Simulation summary

Within r²SCAN0, CdSc₂S₄ (cadmium scandium sulfide) (space group Fd3̄m, cubic) is found to have a formation enthalpy of -1.9 eV per atom.

Within r²SCAN+D3, aragonite-type PbCO₃ is found to have a formation enthalpy of -1.5 eV per atom. Experiment gives it a formation enthalpy of -699.2 kJ/mol, or -1.449 eV/atom (cerussite, 298.15 K).

columbite-type Nb₂CaO₆ was studied in PET-MAD (a learned potential that was trained on r²SCAN), at its own relaxed structure and not DFT's, where its formation enthalpy equals -3.1 eV per atom. Experiment gives Nb2CaO6 (Pbcn) a formation enthalpy of -2664 kJ/mol (powder, 298.15 K).

Sn₂P₂S₆ (space group Pc, monoclinic) was studied in HSE06, corrected for spin-orbit coupling (remark: it relaxed far from the starting structure), where its formation enthalpy equals -0.4 eV per atom.

Within r²SCAN+U, FeGeO₆H₆ (space group P1, triclinic) is found to have a formation enthalpy of -1.4 eV per atom.

ErBiW₂O₉ (erbium bismuth tungsten oxide) (space group Pnma, orthorhombic) was studied in revPBE+D3, where its formation enthalpy equals -2.2 eV per atom.

pseudobrookite Ti₂MgO₅ was studied in r²SCAN+rVV10, where its formation enthalpy equals -3.3 eV per atom. Experimentally, it has a formation enthalpy of -2509 kJ/mol (298 K, NIST-JANAF thermochemical tables).

A15 Mo3Al (space group Pm-3n) was studied in r²SCANh, where its formation enthalpy equals -0.3 eV per atom.

rock-salt BaS (space group Fm3̄m, cubic) was studied in rVV10, where its formation enthalpy equals -2.2 eV per atom. As measured, BaS (Fm-3m) has a formation enthalpy of -460 kJ/mol (298 K, tabulated standard enthalpy).

Within optB88-vdW, C14 Mn₂Ti is found to have a formation enthalpy of -0.3 eV per atom. When Mn2Ti (P63/mmc) is measured, the formation enthalpy is -87 kJ/mol (give or take 0.023, at 298 K, by drop calorimetry).

Within PBEsol, BaLa₂In₂Se₇ (barium lanthanum indium selenide) (space group Pbam, orthorhombic) is found to have a formation enthalpy of -1.5 eV per atom.

Within BLYP, CrB-type ScSi (space group Cmcm, orthorhombic) is found to have a formation enthalpy of -0.7 eV per atom.

rock-salt YN was studied in r2SCAN, where its formation enthalpy equals -2.0 eV per atom. Measurements on it find a formation enthalpy of -71.5 kcal/mol (fcc, 298 K).

Within HSE06, rutile-type OsO₂ is found to have a formation enthalpy of -0.9 eV per atom. Experiment gives it a formation enthalpy of -294.7 kJ/mol (298 K, Kubaschewski thermochemical tables).

Within LDA, omeiite (OsAs2) (space group Pnnm) is found to have a formation enthalpy of -0.3 eV per atom.

orthorhombic CrB was studied in SCAN, where its formation enthalpy equals -0.4 eV per atom. Experiment gives CrB (Cmcm) a formation enthalpy of -75.4 kJ/mol (orthorhombic).